DFT results

formula	space group	system	expt.	method	remark	result
AlScGa₄As₆	Cm	-	-	HSE06 hybrid DFT	-	theoretical largest E_g near the Fermi energy 1.428 eV; theoretical highest occupied to lowest unoccupied eigenvalue gap 1.428 eV
GeC₇	P4̄3m	-	-	HSE06@PBE	-	theoretical largest E_g near the Fermi energy 3.510 eV; theoretical highest occupied to lowest unoccupied eigenvalue gap 3.510 eV
SnHf₂SiO₈	I4̄m2	-	-	DFT-LDA	-	theoretical largest E_g near the Fermi energy 3.599 eV; theoretical highest occupied to lowest unoccupied eigenvalue gap 3.599 eV
scandium oxide	R3̄c	Pb(Sc), 3.57% Pb	undoped Sc2O3 (cubic, Ia-3): band gap = 6.0 eV	HSE06 hybrid DFT	-	theoretical largest E_g near the Fermi energy 2.657 eV; theoretical highest occupied to lowest unoccupied eigenvalue gap 1.292 eV; total spin moment per cell 1 Bohr magnetons; largest single-site spin moment (m_max) 0.160 Bohr magnetons
GaCuSiO₄	Cc	Mn(Cu), 1 in 6	-	PBEsol0	doubtful: the moment doesn't fit the electron count, so bands are partly filled on this k-mesh	theoretical largest E_g near the Fermi energy 1.351 eV; theoretical highest occupied to lowest unoccupied eigenvalue gap 0.000 eV; total spin moment per cell 4.5 Bohr magnetons; largest single-site spin moment (m_max) 4.039 Bohr magnetons
GeSi₂N₄	Pm	O(N) (site 6 of 8), 1 in 16	-	PBE+D3(BJ)	-	theoretical largest E_g near the Fermi energy 2.963 eV; theoretical highest occupied to lowest unoccupied eigenvalue gap 0.000 eV
In₃P₂As	I4̄m2	S(As), 1 in 5	-	DFT (PBE)	-	theoretical largest E_g near the Fermi energy 0.269 eV; theoretical highest occupied to lowest unoccupied eigenvalue gap 0.000 eV
defect chalcopyrite zinc indium selenide	-	V(In) (q = 0) (site 2 of 2), under -1% of biaxial strain in the (001) plane, 35-atom cell	undoped ZnIn2Se4 (defect chalcopyrite, I-4): band gap = 1.82 eV (photoelectric)	DFT (PBE)	-	theoretical largest E_g near the Fermi energy 0.738 eV; theoretical highest occupied to lowest unoccupied eigenvalue gap 0.000 eV
Nb₂LiNaO₆	R3	Mg(Li), 1 in 4	-	DFT (PBEsol)	-	theoretical largest E_g near the Fermi energy 2.757 eV; theoretical highest occupied to lowest unoccupied eigenvalue gap 0.000 eV
perovskite barium stannate	-	Sr(Ba), 1 in 8	undoped BaSnO3 (perovskite, Pm-3m): band gap = 3.1 eV	HSE06@PBE	-	theoretical largest E_g near the Fermi energy 2.587 eV; theoretical highest occupied to lowest unoccupied eigenvalue gap 2.587 eV
NiSr₂TeO₆	I4/m	K(Sr), 1 in 10	NiSr2TeO6 (C2/m): optical gap = 3.71 eV (from a Tauc plot for direct transitions, at 298 K, by diffuse reflectance, on a powder)	DFT (PBE)	not the ground state; doubtful: the moment doesn't fit the electron count, so bands are partly filled on this k-mesh	theoretical largest E_g near the Fermi energy 0.330 eV; theoretical highest occupied to lowest unoccupied eigenvalue gap 0.000 eV
ordered Hf₀.₅Zr₀.₅O₂	P4̄m2	Cuᵢ (q = 0), 24-atom cell	-	HSEsol	doubtful: the moment doesn't fit the electron count, so bands are partly filled on this k-mesh	theoretical largest E_g near the Fermi energy 4.108 eV; theoretical highest occupied to lowest unoccupied eigenvalue gap 0.000 eV; total spin moment per cell 0.742 Bohr magnetons; largest single-site spin moment (m_max) 0.117 Bohr magnetons
ordered Sn₀.₂Si₀.₈C	R3m	Sn(Si) (q = 0) (site 3 of 4), 30-atom cell	-	AM05	-	theoretical largest E_g near the Fermi energy 1.165 eV; theoretical highest occupied to lowest unoccupied eigenvalue gap 1.165 eV
Cd₄Sc₄In₄O₁₅N	R3m	-	-	DFT-LDA	-	theoretical largest E_g near the Fermi energy 0.417 eV; theoretical highest occupied to lowest unoccupied eigenvalue gap 0.417 eV
MoWS₃Te	P3m1	V(Te) (q = 0), 24-atom cell	-	HSE06@PBE	-	theoretical largest E_g near the Fermi energy 0.778 eV; theoretical highest occupied to lowest unoccupied eigenvalue gap 0.778 eV
ordered In₀.₅Ga₀.₅N	R3m	Sn(In), 1 in 7	In0.5Ga0.5N (alloy, wurtzite, P63mc): band gap = 1.75 eV (film, 295 K, optical absorption)	DFT (PBE)	-	theoretical largest E_g near the Fermi energy 0.258 eV; theoretical highest occupied to lowest unoccupied eigenvalue gap 0.000 eV
BaSi6N8O	Cm	-	-	DFT-LDA	-	theoretical largest E_g near the Fermi energy 4.138 eV; theoretical highest occupied to lowest unoccupied eigenvalue gap 4.138 eV
TaLaBa₂O₆	R3̄	V(O) (q = 0), 30-atom cell	-	DFT (PBE)	-	theoretical largest E_g near the Fermi energy 2.720 eV; theoretical highest occupied to lowest unoccupied eigenvalue gap 0.302 eV
BST50	Cm	La(Sr), 1 in 4	Ba0.5Sr0.5TiO3 (alloy, Pm-3m): optical gap = 3.2 eV (film, spin-coated at 8000 rpm on Si(100), annealed 850 C, reflectance Tauc plot)	AM05	-	theoretical largest E_g near the Fermi energy 1.981 eV; theoretical highest occupied to lowest unoccupied eigenvalue gap 0.000 eV
lead fluoride	Immm	under +1.6% of biaxial strain in the (110) plane	unstrained PbF2 (cubic, Fm-3m): band gap = 5.0 eV	DFT (PBE)	-	theoretical largest E_g near the Fermi energy 4.379 eV; theoretical highest occupied to lowest unoccupied eigenvalue gap 4.379 eV
γ-InSe	R3m	Sn substituting for In (site 1 of 2), 1 in 14	undoped InSe (γ, R3m): band gap = 1.25 eV (single crystal, 298 K, PL peak energy, exfoliated multilayer flake about 20 nm thick, photoluminescence)	r2SCAN+D3(BJ)	-	theoretical largest E_g near the Fermi energy 0.531 eV; theoretical highest occupied to lowest unoccupied eigenvalue gap 0.000 eV
TiGeO₄	Cmmm	Pd(Ge), 1 in 4	-	PBEsol0	-	theoretical largest E_g near the Fermi energy 3.131 eV; theoretical highest occupied to lowest unoccupied eigenvalue gap 3.131 eV
ordered Ge₀.₅Si₀.₅O₂	P2₁	Si(Ge) (q = 0), 24-atom cell	-	HSE06@PBE	-	theoretical largest E_g near the Fermi energy 6.385 eV; theoretical highest occupied to lowest unoccupied eigenvalue gap 6.385 eV
Zn₃Cd₂MgO₆	C222	-	-	HSEsol	-	theoretical largest E_g near the Fermi energy 1.932 eV; theoretical highest occupied to lowest unoccupied eigenvalue gap 1.932 eV